Computed values

- MgCdSeS (space group Pca2_1, orthorhombic): r2SCAN meta-GGA calculated E_gap 2.4 eV
- MnZrO3 (space group R-3): HSE06 hybrid DFT calculated E_gap 4.5 eV
- 2H-GaS: optB86b-vdW calculated E_gap 1.6 eV [expt.: band gap 2.59 eV (beta polytype, hexagonal, 77 K)]
- Ba2OTe (space group P4/nmm, tetragonal): HSE06+D3 calculated E_gap 2.5 eV [expt.: optical gap 3.0 eV (approximate value)]
- quadruple perovskite LaMn3Cr4O12: HSE06 hybrid DFT calculated E_gap 3.4 eV
- CdAlSbTe (space group Pca2_1, orthorhombic): DD-RSH-CAM with spin-orbit coupling calculated E_gap 1.9 eV
- BaTa2O6 (space group Cmcm, orthorhombic): HSE06 hybrid DFT calculated E_gap 4.6 eV [expt.: BaTa2O6 (orthorhombic): band gap 4.1 eV]
- Ca2InGe2 (space group P4/mbm, tetragonal): DFT (PBEsol) calculated E_gap 0.0 eV
- Hf3GaC2 (space group P6_3/mmc, hexagonal): r2SCAN meta-GGA calculated E_gap 0.0 eV
- MgGa2SiN4 (space group Pmn21): HSE06 hybrid DFT calculated E_gap 4.5 eV
- MgCd2Te3 (space group Cc, monoclinic): HSE06 hybrid DFT calculated E_gap 2.1 eV
- Ca6HfO8 (space group Fm-3m, cubic): an optimally tuned hybrid with spin-orbit coupling calculated E_gap 7.0 eV
- GaAsO4 (space group Cmmm, orthorhombic): r²SCANh calculated E_gap 2.7 eV
- CdZn2Te3 (space group Cc): G0W0 with spin-orbit coupling calculated E_gap 1.9 eV
- Mg2HgCdTe4 (space group I-42m, tetragonal): an optimally tuned hybrid with spin-orbit coupling calculated E_gap 2.1 eV
- Tl3P11 (space group Cm): HSEsol calculated E_gap 0.7 eV
- AgZn2AlS4 (space group I-42m, tetragonal): HSE06 hybrid DFT calculated E_gap 3.0 eV
- TlScMo2O8 (space group P-3m1, trigonal): HSE06 hybrid DFT calculated E_gap 4.8 eV
- ZnGa2TeS3 (space group P2/m, monoclinic): HSE06 hybrid DFT calculated E_gap 1.3 eV
- In6WO12 (space group R-3): G0W0 with spin-orbit coupling calculated E_gap 3.8 eV
- RaIn2P2 (space group P6_3/mmc, hexagonal): HSE06 hybrid DFT calculated E_gap 0.5 eV
- Y2O2(O2) (space group C2/m): DD-r²SCANH with spin-orbit coupling calculated E_gap 6.9 eV
- Cu3AsSe2S2 (space group C2, monoclinic): HSE06 hybrid DFT calculated E_gap 0.2 eV
- Na2Ti12O25 (space group P1, triclinic): HSE06 hybrid DFT calculated E_gap 4.6 eV